Simulation summary

Calculations on B3AsO6 in Cc with HSE yield a calculated lowest direct bandgap of 6.73 eV.
With r2SCAN+rVV10, we obtain for MoCuCs3SeS4 in P21/m a calculated lowest direct bandgap of 0.51 eV.
With HSE, we obtain for Mg3Te2Se in Cc a calculated lowest direct bandgap of 3.20 eV.
With HSE, we obtain for K9Rb3SiTe3F10 in R32 a calculated lowest direct bandgap of 3.35 eV, a calculated band gap in the presence of spin-orbit coupling of 3.14 eV, a D_calc of 3.16 g/cm³ and an energy relative to competing phases of 19 meV per atom.
Calculations on TcW5TaO21 in P1 with HSE yield a calculated lowest direct bandgap of 2.58 eV.
Calculations on Zn3Ir2Nb2Mg in I-42d with HSE yield a calculated lowest direct bandgap of 1.31 eV and a calculated band gap in the presence of spin-orbit coupling of 0.77 eV.
Calculations on neodymium oxide in Ia-3 with HSE (remark: 4f levels left out) yield a calculated lowest direct bandgap of 5.17 eV and a calculated band gap in the presence of spin-orbit coupling of 5.10 eV. When Nd2O3 (C-form, Ia-3) is measured, the optical gap is 4.0 eV (film, 298 K, UV absorption edge).
With HSE, we obtain for tetragonal LiMnO2 in I41/amd a calculated lowest direct bandgap of 3.56 eV, a D_calc of 4.24 g/cm³ and an energy relative to competing phases of 7 meV per atom. Experimentally, LiMnO2 (orthorhombic, Pmmn) has a density of 4.2 g/cm³.
Calculations on CsAgHfTeSe2 in Cmcm with HSE yield a calculated lowest direct bandgap of 0.55 eV.
With HSE, we obtain for Mo2VS4 in C2/m a calculated lowest direct bandgap of 0.83 eV.
With r2SCAN+U+rVV10, we obtain for brucite-type nickel hydroxide a calculated lowest direct bandgap of 3.66 eV. When it is measured, the optical gap is 3.7 eV (approximate, p-type, discharged electrode material, optical absorption).
With HSE, we obtain for GeSb2O7 in C2/c a calculated lowest direct bandgap of 2.59 eV and a calculated band gap in the presence of spin-orbit coupling of 2.57 eV.
Calculations on CaNa2GeO4 in I-4 with HSE yield a calculated lowest direct bandgap of 5.04 eV, a D_calc of 3.05 g/cm³ and an energy relative to competing phases of 45 meV per atom.
Calculations on wurtz-stannite SnCdLi2S4 with HSE yield a calculated lowest direct bandgap of 3.07 eV and a calculated band gap in the presence of spin-orbit coupling of 3.05 eV. Measurements on it find a band gap of 3.26 eV (orthorhombic).
With HSE, we obtain for KBaCdPTe in Cmc21 a calculated lowest direct bandgap of 1.57 eV.
With r²SCAN, we obtain for PtGeSe in P213 a calculated lowest direct bandgap of 1.29 eV.
Calculations on Tl3In3SiS8 in Cc with HSE yield a calculated lowest direct bandgap of 2.78 eV.
Calculations on Mg8NaCsSb2Te6 in P-3m1 with HSE yield a calculated lowest direct bandgap of 1.74 eV and a calculated band gap in the presence of spin-orbit coupling of 1.53 eV.
Calculations on Ir2YK3Te6 in C2/m with HSE yield a calculated lowest direct bandgap of 1.75 eV and a calculated band gap in the presence of spin-orbit coupling of 1.25 eV.
With HSE, we obtain for SnGeTe2 in Pmn21 a calculated lowest direct bandgap of 0.63 eV and a calculated band gap in the presence of spin-orbit coupling of 0.15 eV.
Calculations on SbP3N6 in P-43m with HSE yield a calculated lowest direct bandgap of 4.20 eV and a calculated band gap in the presence of spin-orbit coupling of 4.11 eV.
With HSE, we obtain for Mg5Ag4Na6Si5O20 in Pc a calculated lowest direct bandgap of 3.46 eV.
With HSE, we obtain for InCsTe2 in C2/c a calculated lowest direct bandgap of 2.31 eV and a calculated band gap in the presence of spin-orbit coupling of 2.03 eV. Experiment gives InCsTe2 (I4/mcm) a band gap of 2.16 eV.
With HSE, we obtain for Cd4GeS6 in Cc a calculated lowest direct bandgap of 2.45 eV, a calculated band gap in the presence of spin-orbit coupling of 2.44 eV, a D_calc of 4.47 g/cm³ and an energy relative to competing phases of 13 meV per atom. Measurements on it find a band gap of 2.52 eV, a band gap of 2.49 eV (single crystal, direct, photocurrent quantum yield spectra) and a density of 4.57 g/cm³ (monoclinic).
With HSE, we obtain for SnGa4S7 in Pc a calculated lowest direct bandgap of 3.45 eV and a calculated band gap in the presence of spin-orbit coupling of 3.24 eV. Measurements on SnGa4S7 (Pc) find a band gap of 3.1 eV (monoclinic) and a band gap of 3.1 eV.
With HSE, we obtain for Na2SbAsO6 in Imma a calculated lowest direct bandgap of 3.24 eV.
With HSE, we obtain for GaZnIO6 in P321 a calculated lowest direct bandgap of 3.55 eV and a calculated band gap in the presence of spin-orbit coupling of 3.55 eV.
With HSE, we obtain for YTm3S6 in R3 (remark: 4f levels left out) a calculated lowest direct bandgap of 3.76 eV and a calculated band gap in the presence of spin-orbit coupling of 3.42 eV.
Calculations on Cu2LiPS4 in I-42m with HSE yield a calculated lowest direct bandgap of 2.97 eV, a D_calc of 3.35 g/cm³ and an energy relative to competing phases of -4 meV per atom.
With HSE, we obtain for Ge3As2Te6 in R-3m a calculated lowest direct bandgap of 0.51 eV and a calculated band gap in the presence of spin-orbit coupling of 0.25 eV.
Calculations on Li17Al17As4Se8S20 in P-42m with HSE yield a calculated lowest direct bandgap of 3.56 eV and a calculated band gap in the presence of spin-orbit coupling of 3.51 eV.
Calculations on aluminum tantalate in C2/m with r2SCANh yield a calculated lowest direct bandgap of 5.90 eV, a D_calc of 6.45 g/cm³ and an energy relative to competing phases of 9 meV per atom. Measurements on AlTaO4 (alumotantite, Pbcn) find a density of 7.47 g/cm³.